Computed values

MEAM (force field) predicts that WNi8 (I4/mmm, No. 139) has an elastic tensor component C44 of 141.6 GPa, a Poisson's ratio from the Hill-averaged bulk and shear moduli of 0.315, a longitudinal acoustic velocity (polycrystalline average) of 5.854 km s⁻¹, an isotropic aggregate VS of 3.045 km s⁻¹ and an elastic Debye temperature θD of 451.6 K.

DFT (LDA) gives Ag2NiSn (P3m1) an enthalpy of formation of 0.2 eV atom⁻¹.

PET-MAD-S 1.6 (machine-learned potential) predicts that Ta4AuC2P (P-6m2, No. 187) has an elastic tensor component C44 of 117.7 GPa, a Poisson's ratio from the Hill-averaged bulk and shear moduli of 0.292, a longitudinal acoustic velocity (polycrystalline average) of 4.870 km s⁻¹, an isotropic aggregate VS of 2.640 km s⁻¹ and an elastic Debye temperature θD of 362.6 K.

DFT-PBEsol gives Na2ThSb2 (P-3m1, No. 164) (remark: doubtful) a mean high-frequency relative permittivity of 12.77 and a static refractive index n(0) averaged over directions of 3.573.

DFT-PBEsol predicts that ordered In0.5Al0.5N (Pmc2_1, No. 26) has a bulk modulus K of 166 GPa.

rMS-RPBEl predicts that Mn2RuGaN (P4/mmm, No. 123) has a calculated electronic band gap of 0.0 eV.

DFT-PBEsol gives Ti3MoCo2 (P-3m1, No. 164) an average volume per atom of 13 A^3/atom.

EAM (force field) gives TiPt2Al5 (I4/mmm, No. 139) (remark: doubtful: it relaxed to a cell whose proportions differ from the given one's by over 8%) an isotropic shear modulus μ (Hill approximation) of 38.23 GPa, a Hill Young's modulus EH of 104.2 GPa, an elastic tensor component C11 of 186.7 GPa, an elastic tensor component C12 of 128.2 GPa, an elastic tensor component C13 of 106.6 GPa and an elastic tensor component C33 of 129.4 GPa.

DFT-PBEsol predicts that FePt4Co4 (I4/mmm, No. 139) has an enthalpy of formation of -0.1 eV atom⁻¹.

DFT-PBEsol predicts that Sc2Te3 (Fddd, No. 70) (+0.5% biaxial strain in the (100) plane) has an average volume per atom of 29 A^3/atom. When unstrained Sc2Te3 (Fddd) is measured, the volume is 29.41 Å³/atom (298 K, diffraction).

DFT (r2SCAN) gives Ti4Ru2Fe4Ir2Zn3Ga (Fmm2) (at 6 GPa) a density of states within about 0.4 eV of the Fermi energy of 0.602 states/eV per atom, a DOS spin polarization near EF of -54.27 % and a maximum local spin moment of 2.545 Bohr magnetons.

hybrid DFT (HSE06) gives ordered MgTe0.5Se2.5 (C2/c, No. 15) (remark: doubtful: it includes the strain energy of another functional's geometry) an enthalpy of formation of -0.5 eV atom⁻¹.

DFT-PBEsol gives La2Hf2O7 (P21) (on the lattice of La2Ti2O7) (remark: without LO-TO splitting) a highest-frequency Γ mode without LO–TO splitting of 858 1/cm. As measured, unstrained La2Hf2O7 (pyrochlore, Fd-3m) has a highest zone-centre phonon of 755 cm⁻¹ (powder, highest Raman-active mode, F2g, Raman spectroscopy).

DFT (LDA) predicts that Sc2CoPb (P4/mmm) has an enthalpy of formation of -0.4 eV atom⁻¹.

r2SCAN+D3(BJ)-ATM gives Sc3TiSn2N2 (P3m1, No. 156) an average volume per atom of 16 A^3/atom.

MACE-MPA-0 (machine-learned potential) gives ordered CaHf0.5Zr1.5Ir2 (C222, No. 21) an average volume per atom of 22 A^3/atom.